DFT results

## ZnCuZrSc (P4/nmm, No. 129)
DFT-PBEsol results
magnetic moment per atom: 0.12 μB/atom

## MnNaH3 (R-3m, No. 166)
r2SCAN+rVV10 results
highest magnetic moment on any atom: 2.93 μ_B
magnetization: 0.00 T
abs(P(E_F)): 0.0 %
lowest energy among non-FM spin configurations, referenced to FM: -1 meV per magnetic atom

## SrB3O5Cl (P-421m, No. 113)
DFT (r2SCAN) results
magnetic moment per atom: 0.00 μB/atom

## LaAgOS (P4/nmm, No. 129)
DFT-PBE results
elastic shear modulus: 33.7 GPa
elastic modulus (E): 88 GPa

## rosiaite-type strontium metaantimonate
hybrid DFT (HSE06) results
computed E_g: 4.91 eV
measured: band gap = 5.0 eV (powder, optical)

## C2N4S2 (C2/m, No. 12)
rev-vdW-DF2 results
magnetic moment per atom: 0.00 μB/atom

## sodium tellurate(IV) (P63, No. 173)
DFT (r2SCAN) results
magnetic moment per atom: 0.00 μB/atom

## HgWO4 (I41/a)
r2SCANh results
formation energy from the elements: -1.63 eV atom⁻¹
measured: HgWO4 (C2/c): formation enthalpy = -937 kJ/mol (298 K)